At the OFR2 level, orthorhombic ScCuAlSn in Pmmm, #47 shows an enthalpy of formation of -0.36 eV atom⁻¹.
At the DFT-r2SCAN level, Zr3O in P6322 (-1.5% biaxial strain in the (11-20) plane) shows an average volume per atom of 17.7 Å³ per atom. In experiments on unstrained Zr3O (R-3c), the volume is 17.83 Å³/atom (diffraction).
According to r2SCAN-L, hexagonal Sb$_{2}$Te (+3% shear deformation between [11$\bar{2}$0] and [1$\bar{1}$00]) has a D(E) averaged from about 0.2 eV below to about 0.2 eV above E$_{F}$ of 0.078 states/eV per atom.
At the DFT (LDA) level, monoclinic C$_{10}$H$_{10}$Cl$_{4}$N$_{2}$Pt in C2/m, #12 (at p = 6 GPa) shows an electron effective mass m* of 1.88 mₑ.
At the DFT (LDA) level, Nb2CrMn3Ni6 in C2/m (remark: doubtful) shows a magnetization M of 0.35 μ_B/atom.
According to DFT-r2SCAN, monoclinic CoIrPt$_{4}$Al$_{8}$ in C2/m, #12 has a smallest first-neighbour distance of cobalt of 2.558 Å and a longest Co bond length in the first coordination shell of 2.942 Å.
According to DFT-HSE06, monoclinic ordered In$_{0.6}$Al$_{0.4}$P$_{0.2}$Sb$_{0.8}$ in C2, #5 (biaxial ε$_{∥}$ = -1.5%, (001) plane) has an electron effective mass m* of 0.08 mₑ.
According to MACE-MPA-0 (machine-learned potential), hexagonal PtAg$_{4}$In in P$\bar{6}$m2, #187 has an elastic constant C$_{44}$ of 5.96 GPa and a Poisson's ratio (Hill) of 0.412.
According to DFT-r2SCAN, AgSeO3 in No. 11 (remark: doubtful) has an electron effective mass m* of 1.96 mₑ.
According to r2SCAN+rVV10, zeta-FeZn$_{13}$ (biaxial ε$_{∥}$ = +2.4%, (001) plane) has a D(E) averaged from about 0.4 eV below to about 0.4 eV above E$_{F}$ of 0.273 states/eV per atom.
At the WC level, Ca3Y in Cmmm (at 4 GPa) shows a D(E) averaged from about 0.2 eV below to about 0.2 eV above E$_{F}$ of 1.595 states/eV per atom and an average v$_{F}$ of 1.542 10⁵ m/s.
According to PET-MAD-S 1.6 (machine-learned potential), monoclinic Ba$_{3}$Zn$_{4}$Ge$_{2}$ in C2/m, #12 has a modulus of rigidity (Hill average) of 22.98 GPa, a Young's modulus (Voigt–Reuss–Hill average) of 57.42 GPa, a Poisson's ratio (Hill) of 0.249, an isotropic aggregate V$_{P}$ of 3.557 km s⁻¹, a transverse elastic wave velocity in the polycrystal of 2.055 km s⁻¹ and a θ$_{D}$ from elastic constants of 224.3 K.
At the DFT-PBEsol level, Sr3Ga2SnGe in Imm2 shows an enthalpy of formation of -0.62 eV atom⁻¹.
According to DFT-PBEsol, tetragonal Ba$_{2}$SrRuS$_{6}$ in I4/m, #87 has an enthalpy of formation of -1.22 eV atom⁻¹.
According to DFT-r2SCAN, tetragonal Au$_{5}$FCl$_{4}$ in I4/mmm, #139 has a theoretical density of 6.880 g cm⁻³, an average nearest-neighbour interatomic distance of 2.279 Å, an a of 11.20 Å, a lattice parameter c of 4.408 Å and a first-shell ⟨d⟩ at the Au site of 2.896 Å.
According to MACE-MPA-0 (machine-learned potential), orthorhombic Ti$_{5}$Cu$_{6}$Al in Immm, #71 has a bulk modulus B$_{0}$ of 118 GPa.
At the DFT-PBEsol level, tetragonal Ti$_{2}$Pt$_{2}$In in P4/mbm, #127 shows a D(E) averaged from about 0.2 eV below to about 0.2 eV above E$_{F}$ of 0.815 states/eV per atom.
At the PET-MAD-S 1.6 (machine-learned potential) level, rhombohedral SrMg$_{2}$Au$_{2}$Sn$_{2}$ in R$\bar{3}$m, #166 shows an enthalpy of formation of -0.58 eV atom⁻¹.
At the DFT-r2SCAN level, orthorhombic ordered K$_{0.5}$Na$_{0.5}$TaO$_{3}$ in Amm2, #38 (remark: doubtful: it includes the strain energy of another functional's geometry) shows an enthalpy of formation of -2.93 eV atom⁻¹.
According to DFT-r2SCAN, tetragonal CaCoAgSi$_{2}$ in I$\bar{4}$m2, #119 (lattice fixed to that of CaCoCuSi$_{2}$) has a D(E) averaged from about 0.2 eV below to about 0.2 eV above E$_{F}$ of 0.350 states/eV per atom, a spin polarisation near the Fermi level of 1.46 %, a modulus of rigidity (Hill average) of 75.80 GPa, a Young's modulus (Voigt–Reuss–Hill average) of 195.1 GPa, an elastic constant C$_{11}$ of 230.8 GPa and an elastic constant C$_{12}$ of 85.17 GPa.
According to CAM-B3LYP, triclinic C$_{10}$H$_{14}$O$_{4}$Ni in P$\bar{1}$, #2 has a theoretical lowest direct band-gap energy E$_{dir}$ of 7.140 eV.
According to PBEsol+DMFT, Hf3Fe in Cmcm (+2% biaxial strain in the (001) plane) has a largest long-lived d-shell local moment in the paramagnetic state of 0.242 Bohr magnetons, a largest instantaneous d-shell magnetic moment of 1.752 Bohr magnetons and a quasiparticle mass enhancement of 1.123.
According to HSE06+D3, monoclinic C$_{4}$H$_{2}$N$_{4}$S$_{4}$ in C2/c, #15 (at p = 4.5 GPa) has a longest H bond length in the first coordination shell of 1.081 Å and a (V − V$_{0}$)/V$_{0}$ of -20.08 %.
According to vdW-DF-cx, C14H8S6 in P21/c (at 1 GPa) has a reciprocal of the direction-averaged inverse hole effective mass of 2.007 mₑ.
At the DFT-r2SCAN level, Li2CdSiTe4 in I-42m (-2.25% uniaxial strain along [001], other dimensions held) shows an E$_{strained}$ − E$_{unstrained}$ of 2.073 meV atom⁻¹ and a uniaxial stress (+ tensile, − compressive) of -0.895 GPa.
At the DFT (LDA) level, orthorhombic MnOBr in Pmmn, #59 (remark: doubtful: it includes the strain energy of another functional's geometry) shows an enthalpy of formation of -1.33 eV atom⁻¹.
At the DFT-PBEsol level, tetragonal ordered K$_{0.5}$Na$_{0.5}$AlGe in P4mm, #99 (at p = 2 GPa) shows a lowest zone-center optical phonon frequency (negative if imaginary) of 69.48 cm-1.
According to WC, tetragonal AlBN$_{2}$ in P$\bar{4}$m2, #115 (biaxial ε$_{∥}$ = +3%, (110) plane) has a reciprocal of the direction-averaged inverse hole effective mass of 0.786 mₑ.
According to DFT-HSE06, stannite Cu$_{2}$CdGeTe$_{4}$ (biaxial ε$_{∥}$ = +1.2%, (001) plane) has a theoretical VBM–CBM gap of 0.68 eV.
At the DFT-r2SCAN level, hexagonal UPtGe in P$\bar{6}$2m, #189 (remark: doubtful) shows an enthalpy of formation of -0.73 eV atom⁻¹.
At the CHGNet 0.3.0 (machine-learned potential) level, tetragonal VB in I4$_{1}$/amd, #141 (at p = 10 GPa) shows an average volume per atom of 8.8 Å³ per atom. In experiments on VB (Cmcm) at ambient pressure, the volume is 9.16 Å³/atom (295 K, diffraction).
According to BEEF-vdW, HfPtSSe3 in Pm has an average volume per atom of 24.8 Å³ per atom.